Calculated properties

Compound & Space group & Functional & Remark & Volume [Å³/atom] & observed \\
\hline
RbAlF2Cl2 & P4/mmm & DFT (LDA) & - & 18 & - \\
cubic ordered Hf₀.₅Zr₀.₅W₂ & F4̄3m & optB88-vdW & - & 18 & - \\
tetragonal ordered HfSi₀.₅Ge₀.₅O₄ & I4̄m2 & DFT-PBEsol & - & 11 & - \\
tetragonal LaAgMo₂O₈ & I4̄ & PET-OMat-S (machine-learned potential) & - & 14 & - \\
rhombohedral Fe₄Ni₃ & R3m & PET-OMat-S (machine-learned potential) & - & 11 & - \\
Mg3MoN4 & C2/m & DFT-r2SCAN & - & 12 & - \\
tetragonal Pt₁₀PbGeP₂ & I4/mmm & DFT-PBEsol & - & 16 & - \\
orthorhombic ordered Zr₀.₅Ti₀.₅Si₂ & Pmma & PET-OMat-S (machine-learned potential) & - & 16 & - \\
Hf3Zr2WSi6C12 & P31m & PET-OMat-S (machine-learned potential) & - & 13 & - \\
tetragonal MgCu₂SiS₄ & I4̄2m & DFT-PBEsol & - & 18 & MgCu2SiS4 (Pmn21): volume 18.83 Å³/atom (293 K, diffraction) \\
triclinic InGa₂BNP₃ & P1 & vdW-DF2 & - & 18 & - \\
tetragonal ScNiC₂ & P4/nmm & MACE-MPA-0 (machine-learned potential) & - & 10 & - \\
orthorhombic ordered Zr₁.₅Ti₀.₅TaGe₂ & Amm2 & optB88-vdW & - & 18 & - \\
tetragonal Pt₄Ni₃PdGe₄ & I4̄2m & PET-OMat-S (machine-learned potential) & - & 14 & - \\
rhombohedral Nb₂W₂O₁₁ & R3̄m & r2SCAN+rVV10 & - & 15 & - \\
monoclinic La₃YNi₄O₁₀ & Pm & DFT-PBEsol & - & 12 & - \\
tetragonal Ca₂Ag₂CoO₂S₂ & I4/mmm & MACE-MPA-0 (machine-learned potential) & - & 16 & - \\
hexagonal LaBr3 & P63/m & r2SCAN+D4 & - & 31 & volume 30.98 Å³/atom (diffraction) \\
CaF2-type PtGa₂ & - & DFT-r2SCAN & - & 17 & volume 17.21 Å³/atom (diffraction) \\
tetragonal Cs₂UI₅Br & I4mm & DFT-PBEsol & - & 44 & - \\
monoclinic Mg₃Sc₂SiO₈ & Cm & rigid-ion Morse (force field) & - & 11 & - \\
Mg2Ga & P63/mmc & DFT-r2SCAN & - & 20 & Mg2Ga (P-62c): volume 20.15 Å³/atom (diffraction) \\
tetragonal Pb₃SnSe₄ & I4/mmm & DFT-PBEsol & - & 28 & - \\
monoclinic ordered SrS₀.₂₅Se₀.₇₅ & P2/c & DFT-HSE06 & - & 30 & - \\
TmCo2Ge2 & I4/mmm & DFT-r2SCAN & - & 15 & - \\
CaMg3Mo4O16 & C2 & MACE-MPA-0 (machine-learned potential) & - & 12 & - \\
trigonal PbRu₂O₆ & P3̄1m & MACE-MPA-0 (machine-learned potential) & - & 14 & - \\
monoclinic ordered Cd₀.₈Zn₀.₂Se₀.₆S₀.₄ & C2 & DFT-HSE06 & - & 26 & - \\
Y2CBrCl & P1 & r2SCAN+D3(BJ) & - & 23 & - \\
rhombohedral Pb₃Sn₂Se₂Te₃ & R3m & PET-OMat-S (machine-learned potential) & - & 32 & - \\
orthorhombic Na₂AgCl₃ & Immm & DFT-r2SCAN & - & 22 & - \\
orthorhombic ordered Mo₀.₅W₀.₅Si₃C₄ & Amm2 & DFT-r2SCAN & doubtful: the cells may be in different spin or electronic states, so their differences needn't come from the stated change & 11 & - \\